GaB3N2As2 (Pmm2), at 2 GPa / rev-vdW-DF2 / atomic volume: 13.3 Å³ per atom
TaNBr (Cmmm) / PET-OMat-S (machine-learned potential) / atomic volume: 17.5 Å³ per atom
TaNbS₅ (Pmn2₁) / DFT (PBE) / atomic volume: 32.1 Å³ per atom
Ti₂S₃Se (P3m1), -1.5% equibiaxial strain in (0001) / rev-vdW-DF2 / atomic volume: 19.0 Å³ per atom
In₂PAs (P-4m2) / PBE+D3 / atomic volume: 27.5 Å³ per atom
InGaN2 (P-4m2), +2% uniaxial strain along [110] / DFT (PBE) / atomic volume: 14.0 Å³ per atom
CsGaS₂-mC16, -0.5% uniaxial strain parallel to [010] / PET-OMat-S (machine-learned potential) / atomic volume: 33.0 Å³ per atom; vs expt.: unstrained CsGaS2 (C2/c): volume 30.83 Å³/atom (diffraction)
Cs4SnS4 (P-43m) / revPBE / atomic volume: 44.0 Å³ per atom
TiWN₂ (R-3m) / PET-OMat-S (machine-learned potential) / atomic volume: 10.0 Å³ per atom
HfSSe (P2/m), -1.5% biaxial strain in the (100) plane / rev-vdW-DF2 / atomic volume: 23.1 Å³ per atom
Co₂Ni₃Si₁₀ (C2/m), -2% equibiaxial strain in (001) / PET-OMat-S (machine-learned potential) / atomic volume: 12.8 Å³ per atom
Ba₂ZrTiO₆ (P4/mmm) / DFT (PBE) / atomic volume: 14.1 Å³ per atom
Mg6CdZnO8 (P2/m), +1% biaxial strain in the (010) plane / DFT (PBEsol) / atomic volume: 10.0 Å³ per atom
HgZnSeTe (Pmm2) / PET-OMat-S (machine-learned potential) / atomic volume: 30.0 Å³ per atom
brownmillerite-type Sr₂In₂O₅, -1% uniaxial strain parallel to [001] / DFT (PBE) / atomic volume: 16.0 Å³ per atom; vs expt.: unstrained Sr2In2O5 (Ima2): volume 15.46 Å³/atom (diffraction)
BaCaTi₂O₆ (Fm-3m) / PET-OMat-S (machine-learned potential) / atomic volume: 12.5 Å³ per atom
Al₇PAs₅Sb (R3m) / DFT (LDA) / atomic volume: 22.8 Å³ per atom
Ba₂TaIrO₆ (P4/mmm), +1.5% equibiaxial strain in (001) / CHGNet 0.3.0 (machine-learned potential) / atomic volume: 14.3 Å³ per atom
InS (Pnnm), +1.2% equibiaxial strain in (100) / DFT (PBE) / atomic volume: 26.0 Å³ per atom; vs expt.: unstrained InS (Pnnm): volume 23.29 Å³/atom (diffraction)
Ga₄N₂PAs (P3m1), +2.25% uniaxial strain parallel to [0001] / DFT (PBE) / atomic volume: 16.9 Å³ per atom
NbTi3O8 (Pmm2), +4.5% biaxial strain in the (100) plane / DFT (r2SCAN) / atomic volume: 18.5 Å³ per atom
full-Heusler Ni₂MnSn / MACE-MPA-0 (machine-learned potential) / atomic volume: 14.0 Å³ per atom; vs expt.: volume 13.91 Å³/atom (diffraction)
fcc Pt, +1.2% equibiaxial strain in (111) / LAK / atomic volume: 16.1 Å³ per atom; vs expt.: unstrained Pt (Fm-3m): volume 15.08 Å³/atom (diffraction)
TiO₂ (P4₂/nmc) / SevenNet-l3i5 (machine-learned potential) / atomic volume: 10.2 Å³ per atom; vs expt.: TiO2 (P42/mnm): volume 10.38 Å³/atom (diffraction)